| Formula | Symmetry | System | measured | Functional | Result |
|---|---|---|---|---|---|
| MgZn5O6 | P31m | +2% (10-10) biaxial strain | - | PBE | calculated smallest valence-to-conduction band gap at the same k-point 1.017 eV |
| HfZr5N6 | P-6m2 | +2.4% (11-20) biaxial strain | - | PBE | lattice parameter along the a axis 3.234 angstrom; cell length c 16.87 angstrom; ρ_calc 7.958 g/cm³; ⟨dNN⟩ 2.301 angstrom; shortest bond length from N to its first coordination sphere 2.284 angstrom; longest center-to-vertex distance in the N coordination polyhedron 2.373 angstrom |
| rhombohedral Bi2Se3 | R-3m | - | volume 28.38 Å³/atom (diffraction) | PBEsol+D3(BJ) | atomic volume 26.5 A^3/atom |
| LuNbO4 | P2/c | - | - | r²SCAN | θD from elastic constants 436.0 K |
| CdZn2S3 | P3m1 | -2.4% uniaxial strain along [1-100] | - | r²SCAN | me* 0.19 m_e |
| Zn2HfSiO6 | R3 | - | - | WC | formation energy from the elements -2.47 eV atom⁻¹ |
| SrCaPb2S6 | I-42m | - | - | MACE-MPA-0 (machine-learned potential) | lowest zone-centre optic mode frequency (negative when imaginary) -136.3 cm^-1 |
| LiCuIn2S4 | I-4 | - | - | PET-OMAD-S (machine-learned potential) | elastic stiffness c44 28.84 GPa; νH 0.335; longitudinal wave velocity of the polycrystalline aggregate 4.399 km/s; transverse acoustic velocity vT in polycrystalline form 2.193 km/s; θD from elastic constants 263.6 K |